compound & space group & case & functional & remark & result & measured \\
\hline
CaMg2LaAg4 & R-3m & - & PBEsol+D3(BJ) & - & density of electronic states g(E) within roughly 0.4 eV on either side of the Fermi level 0.571 states/eV per atom & - \\
Ca$_{2}$RhF$_{8}$ (001) & C2/m & 4.2 Å film & vdW-DF2 & - & ionization potential 8.19 eV & - \\
chalcopyrite zinc tin arsenide & I$\bar{4}$2d & S dopant on an As site (SAs), 1 in 16 & HSE & - & computed maximum gap around the Fermi energy 0.522 eV; computed electronic gap between occupied and empty levels 0.000 eV & undoped ZnSnAs2 (I-42d): band gap 0.59 eV (single crystal) \\
Hf$_{2}$PSe (11$\bar{2}$0) & R3m & 3.6 Å film & HSE & - & computed energy band gap 0.00 eV & - \\
aluminium sulphide (100) & C2/m & 22.3 Å film & GW (G₀W₀@r²SCAN) & - & computed minimum direct band gap 3.327 eV & bulk Al2S3 (α, P61): band gap 4.1 eV (300 K) \\
Al$_{2}$In$_{2}$PAsSb$_{2}$ & Amm2 & - & PET-OMat-S (machine-learned potential) & - & G$_{H}$ 27.13 GPa; E$_{Hill}$ 69.13 GPa; ω$_{max}$(Γ) of the simulation cell 343.9 cm⁻¹; excess enthalpy over a mechanical mixture of Amm2 Al$_{4}$PAsSb$_{2}$ and Amm2 In$_{4}$PAsSb$_{2}$ 12.07 meV/atom; Voigt-Reuss-Hill Poisson ratio ν$_{VRH}$ 0.274; empirical Vickers hardness estimate 4.096 GPa & - \\
Sr2Ni6Sn & C2/m & - & optB86b-vdW & doubtful: it includes the strain energy of another functional's geometry & E$_{form}$ -0.08 eV/atom & - \\
ZrPdSi & Pnma & Ti substituting for Zr, 1 in 8 & r²SCAN-L & - & substitution energy 0.66 eV & - \\
TiNbGe & P4/nmm & - & HSE & doubtful: it includes the strain energy of another functional's geometry & E$_{form}$ -0.58 eV/atom & - \\
YZr$_{3}$C$_{2}$S$_{2}$ & P3m1 & Si dopant on a C site (SiC) (next to 6 Zr), 1 in 8 & GGA-PBEsol & - & density of electronic states g(E) within roughly 0.4 eV on either side of the Fermi level 0.318 states/eV per atom & - \\
Sr$_{3}$Pd$_{3}$Ga$_{2}$Sn & Amm2 & - & PET-OMAD-S (machine-learned potential) & - & E$_{form}$ -0.64 eV/atom & - \\
MnRhSi & Pnma & Ni dopant on a Rh site (NiRh), 25% Ni & PBEsol+DMFT & - & highest long-lived on-site d-electron moment in the paramagnetic (PM) phase 3.200 μB; largest unscreened (instantaneous) d-shell local moment 3.419 μB & - \\
V$_{2}$SeS$_{3}$N$_{6}$Cl$_{4}$ & P1 & - & rev-vdW-DF2 & - & atomic volume 18.4 Å^3/atom & - \\
Nb$_{8}$Au (101) & I4/mmm & 6.4 Å film & r²SCAN & - & density of electronic states g(E) within roughly 0.2 eV on either side of the Fermi level 1.030 states/eV per atom & - \\
D019 Ti3In & P63/mmc & Nb substituting for In, 1 in 6 & MACE-MPA-0 (machine-learned potential) & - & substitution energy 0.87 eV & - \\
GdCoC & P42/mmc & Y substituting for Gd, 25% Y & PBEsol+DMFT & - & highest long-lived on-site d-electron moment in the paramagnetic (PM) phase 0.605 μB; largest unscreened (instantaneous) d-shell local moment 1.523 μB & - \\